ZrNb2CN2 in I4/mmm, +3% biaxial strain in the (110) plane | MACE-MPA-0 (machine-learned potential) | volume: 12 Å^3/atom
trigonal AlYO3 in P3m1, under 6 GPa pressure | revPBE (remark: without LO-TO splitting) | highest optical phonon frequency at Γ: 739 1/cm
SbFeO3 in P4mm | HSEsol | net magnetization: 0.0 Bohr magnetons per atom
monoclinic FeGeO3 in C2/c, (001) biaxial strain, ε = -1.5% | PBE | volume: 12 Å^3/atom [experiment: unstrained FeGeO3 (C2/c): volume 11.40 Å³/atom (diffraction)]
zinc-blende GaSb in F-43m | PET-MAD-S 1.6 (machine-learned potential) | volume: 29 Å^3/atom
tetragonal GaAl2N3 in I-4m2 | revPBE | volume: 11 Å^3/atom
Ca2ZnGe in Fmmm | vdW-DF-cx | electronic density of states near the Fermi level (within about 0.4 eV): 0.446 states/eV per atom
trigonal ScGa2N3 in P3m1 | WC (remark: doubtful: it includes the strain energy of another functional's geometry) | ΔEf: -1.1 eV per atom
orthorhombic ZrVN2 in Pmmn | r2SCAN (remark: doubtful: it includes the strain energy of another functional's geometry) | ΔEf: -1.5 eV per atom
orthorhombic Ta3Nb2N5 in Amm2, (001) biaxial strain, ε = +1% | r2SCAN | volume: 11 Å^3/atom
Al4Sb3N in P-43m | LDA | electronic density of states near the Fermi level (within about 0.2 eV): 0.362 states/eV per atom
monoclinic VW3Ge2Si6 in Cm, (100) biaxial strain, ε = +2% | r2SCAN | theoretical bandgap energy: 0.0 eV